Calculated properties

Compound  Symmetry  Theory  Formation energy from the elements [eV per atom]  observed
BaBeF4  Pnma  PBE0  -3.82  -
V2CAs MAX phase  -  r2SCAN  -0.62  -
orthorhombic CrTcF7  Cmmm  r2SCAN+U  -2.62  -
monoclinic Cs2TlInF6  C2/m  r2SCAN  -2.77  -
cubic ZrRh3B  Pm-3m  r2SCAN  -0.80  -
orthorhombic La2CoO4  Ibam  r2SCAN+U  -2.83  -
Pr8Si4O17N2  P1  r2SCAN  -3.21  -
monoclinic Ba2PrNbO6  P2_1/c  r2SCANh  -3.28  -
hexagonal HfPd3  P6_3/mmc  PBE  -0.83  -
rhombohedral ordered NiGa0.75Al0.25  R3  r2SCAN  -0.46  -
ThZr2O6  P-31m  r2SCAN  -3.77  -
monoclinic Np2Zr3Si4  P2_1  r2SCAN  -0.71  -
CaBe2B2O6  P1  r2SCAN  -2.87  -
orthorhombic Fe2Ir  Cmcm  r2SCAN  -0.16  -
rhombohedral Mo2Mn4AlSi  R-3m  r2SCAN  -0.09  -
rhombohedral GdYTi3N5  R3m  r2SCAN  -1.79  -
monoclinic KBeAlF6  C2  r2SCAN+rVV10  -3.58  -
rhombohedral HSi2O3Cl  R3m  optB86b-vdW  -2.06  -
N2S3Cl2  P21  r2SCAN+D4  0.15  -
orthorhombic FeS  Imm2  r2SCAN+rVV10  -0.46  FeS (α, P-62c): formation enthalpy -95.06 kJ/mol (298.15 K)
POI3  R3m  optB86b-vdW  -0.44  -
tetragonal ScMn3FePt5  I4_1md  r2SCAN  -0.72  -
orthorhombic WOs  Pnma  PBE  0.09  -
tetragonal CsReBr4  P4/mmm  r2SCAN  -0.99  Cs2Re2Br8 (phase not stated): formation enthalpy -1171 kJ/mol (from heat of oxidation in aqueous bromate, solution calorimetry)
monoclinic Lu2ScRhC4  C2/m  r2SCAN  -0.55  -
orthorhombic Rb2HfTe3  Cmc2_1  PBE  -0.99  -
Na4UO5  I4/m  r2SCAN+rVV10  -2.55  formation enthalpy -2457 kJ/mol, or -2.547 eV/atom (298.15 K, assessed value quoted from a thermodynamic review)
tetragonal Na2PdH4  I4/mmm  HSE06  -0.32  -
rhombohedral CsLi2Mg2Sn2  R-3m  r2SCAN  -0.28  -
brownmillerite-type Ca2Co2O5  Ima2  r2SCAN+U  -2.12  -
orthorhombic LuAlSe3  Pnma  r2SCAN+rVV10  -1.54  -
trigonal MgZr2Br6  P-3m1  rev-vdW-DF2  -1.40  -